Calculated properties

r2SCAN-L run on VMo3B4 (Cmc21), Cmc21 order with 50% unlike pairs (remark: doubtful: it includes the strain energy of another functional's geometry) finished: total energy with respect to the Pm-ordered phase = 4.413 meV/atom
DFT-r2SCAN run on OsMnCsO6 (P312) finished: cell volume per atom = 17 Å³/atom
rev-vdW-DF2 run on PtS2F2 (C2/m), under 1.5 GPa finished: electronic DOS in a window of about ±0.2 eV centered on the Fermi energy = 0.452 states/eV per atom
DD-r2SCANH run on Pb2BaTe3 (P-3m1), +1% biaxial strain in (0001), no Poisson relaxation finished: strong-absorption onset (α = 10 μm⁻¹) = 2.362 eV, 589 nm reflectivity = 38.98 %, optical constant n at 589 nm = 4.323, k at 589 nm = 0.077, optical constant n at 193 nm = 0.925, k at 193 nm = 1.188
DFT-PBEsol run on PbGe3Si14C2 (Pm), +2% biaxial strain in (100), no Poisson relaxation finished: strain energy per atom = 10.11 meV/atom, mean in-plane normal stress in the tension-positive convention = 4.119 GPa
DFT-r2SCAN run on Pt3V (P6_3/mmc), ferromagnetic order finished: enthalpy of formation = -0.5 eV atom⁻¹ [expt.: Pt3V (I4/mmm): formation enthalpy -110 kJ/mol (direct synthesis calorimetry at 1473 K)]
DFT-r2SCAN run on VMgO3 (R-3), ferromagnetic (10-10) sheets with alternating magnetization finished: ρ = 4.104 g/cm³, average distance from each atom to its closest neighbor = 1.876 Å
DFT-r2SCAN run on NiIr2 (P-3m1) finished: a = 2.681 Å, lattice constant c = 6.334 Å, ρ = 18.67 g/cm³, average distance from each atom to its closest neighbor = 2.569 Å, d_min(Ir–first shell) = 2.569 Å, d_max from Ir to its first coordination shell = 2.716 Å